Calculated properties

When zinc-blende BN (-1% uniaxial strain parallel to [001]) is calculated with LDA, the strain energy is 1.359 meV/atom and the uniaxial stress (tension positive) is -7.546 GPa.

When PbSnSSe (Cm) is calculated with PBEsol, the mean atomic volume is 26 Å³/atom.

We ran r2SCAN on ZrTiTa<sub>2</sub>Mo<sub>6</sub> (Amm2) and found that its electronic density of states near the Fermi level (within about 0.4 eV) is 0.828 states/eV per atom and its ΔH<sub>mix</sub> relative to TiTaMo<sub>3</sub> (Fmm2) and ZrTaMo<sub>3</sub> (Fmm2) is 3.997 meV/atom.

We ran r2SCAN on Nb<sub>3</sub>Ru<sub>2</sub>Mo (Amm2) and found that its electron-phonon resistivity at 300 K is 30 uOhm cm.

We ran PBEsol on CaYPtGa (Amm2) (remark: without LO-TO splitting) and found that its highest optical phonon frequency at Γ is 215 1/cm.

When SrCaCd<sub>2</sub>Sn<sub>2</sub> (P3m1) is calculated with PET-OMAD-S (machine-learned potential), the VRH shear modulus G is 30.40 GPa, the VRH Young's modulus is 74.24 GPa, the elastic stiffness constant C<sub>11</sub> is 91.88 GPa, the elastic stiffness constant C<sub>12</sub> is 39.22 GPa, the elastic stiffness constant C<sub>13</sub> is 20.17 GPa and the elastic stiffness constant C<sub>33</sub> is 66.76 GPa.

We ran LDA on Si2TeS3 (C2) (remark: doubtful: it includes the strain energy of another functional's geometry) and found that its ΔH<sub>mix</sub> relative to SiS<sub>2</sub> (I-42d) and SiTe<sub>2</sub> (I-42d) is 29.14 meV/atom.

We ran r²SCAN+D3(BJ)-ATM on Cl6 Li2 Rb1 Y1 (R-3) (under 4 GPa pressure) and found that its static dielectric constant ε<sub>0</sub> is 7.

We ran HSE06 on Nb<sub>2</sub>Pd (I4/mcm) ((001) plane strained biaxially by -1.6%) and found that its lowest zone-center optical phonon frequency (negative if imaginary) is 70.03 1/cm.

When RuPtCuAl (F-43m) is calculated with r2SCAN, the lowest zone-center optical phonon frequency (negative if imaginary) is 161.9 1/cm, the electron-phonon coupling strength λ is 0.350 and the electron mean free path at 300 K is 6.562 nm.

We ran GFN1-xTB (tight binding) on BeCu<sub>2</sub>Br<sub>2</sub>Cl<sub>2</sub> (Fmm2) (remark: doubtful) and found that its directionally averaged hole effective mass (harmonic mean) is 3.053 mₑ.

When GaAl<sub>4</sub>As<sub>5</sub> (R3m) is calculated with PBEsol (remark: doubtful), the ε<sub>∞</sub> (isotropic average) is 10.28, the average κ<sub>L</sub> at 300 K is 37.70 W/(m K), the 300 K lattice thermal conductivity (LTC) transverse to the c axis is 42.69 W/(m K), the lattice thermal conductivity parallel to c (300 K) is 27.73 W/(m K), the isotropic average of the lattice thermal conductivity tensor at 300 K in the absence of isotopic disorder is 37.92 W/(m K) and the directionally averaged long-wavelength refractive index is 3.206.

When face-centered cubic Pt ((111) plane strained biaxially by +0.75%) is calculated with r2SCAN, the a-axis length is 3.947 Å, the crystallographic density D<sub>x</sub> is 21.07 g cm⁻³, the average nearest-neighbor distance ⟨d<sub>NN</sub>⟩ is 2.775 Å, the minimum distance from Pt to its nearest neighbors is 2.775 Å, the maximum distance from Pt to its first-shell neighbors is 2.807 Å and the ε<sub>zz</sub> (z normal to the (111) plane) is -0.966 %. Measurements on unstrained Pt (cubic, Fm-3m) find a density of 21.5 g/cm³ (298 K). Measurements on unstrained Pt (fcc, Fm-3m) find a = 3.931 Å (298 K).

We ran rVV10 on P<sub>2</sub>Te<sub>3</sub> (C2/m) and found that its maximum zone-centre phonon frequency ω<sub>max</sub> of the modelled cell is 268.1 1/cm.

We ran PBEsol on ZnZrIrNi (F-43m) (remark: without LO-TO splitting) and found that its highest optical phonon frequency at Γ is 218 1/cm.

We ran r2SCAN on gamma-CuBr (F-43m) (remark: without LO-TO splitting) and found that its highest optical phonon frequency at Γ is 132 1/cm. Experiment gives CuBr (F-43m) a highest zone-centre phonon of 135 cm⁻¹ (77 K, inelastic neutron scattering).

When Mg2Bi2AsP (C2) is calculated with r2SCAN, the computed VBM–CBM gap is 0.6 eV.

We ran r2SCAN on defect chalcopyrite MnGa<sub>2</sub>S<sub>4</sub> (+3% biaxial (001) strain at constant perpendicular cell length) and found that its lowest zone-center optical phonon frequency (negative if imaginary) is 106.4 1/cm.

When Rb<sub>2</sub>SiP<sub>2</sub> (Ibam) (constrained to the K<sub>2</sub>SiP<sub>2</sub> lattice) is calculated with PBEsol (remark: without LO-TO splitting), the highest optical phonon frequency at Γ is 497 1/cm.

We ran PBEsol+D3(BJ) on CsRb2KH4 (P4/mmm) (-4.5% biaxial strain in the (001) plane) and found that its mean atomic volume is 23 Å³/atom.

When LaTeO<sub>3</sub>F (P-1) (ε = +1% along [100], all other strain components zero) is calculated with r2SCAN, the static dielectric constant ε<sub>0</sub> is 9.

When Zr<sub>2</sub>NiSn (P2<sub>1</sub>/m) is calculated with PBEsol, the electronic density of states near the Fermi level (within about 0.2 eV) is 0.996 states/eV per atom, the VRH shear modulus G is 43.87 GPa, the VRH Young's modulus is 117.8 GPa, the Poisson's ratio from the Hill-averaged bulk and shear moduli is 0.342, the polycrystalline P-wave velocity is 4.884 km/s and the v<sub>t</sub> (polycrystal) is 2.392 km/s.

We ran HSE06 on LiSr2AgO4 (P4/mmm) (+3% uniaxial strain along [001], other dimensions held) and found that its lowest zone-center optical phonon frequency (negative if imaginary) is 79.84 1/cm.

We ran r²SCAN+D3(BJ) on In<sub>3</sub>Ga<sub>2</sub>As<sub>4</sub>P (Cm) and found that its directionally averaged hole effective mass (harmonic mean) is 0.091 mₑ and its ΔH<sub>mix</sub> relative to Ga<sub>5</sub>As<sub>4</sub>P (Imm2) and In<sub>5</sub>As<sub>4</sub>P (Imm2) is 19.99 meV/atom.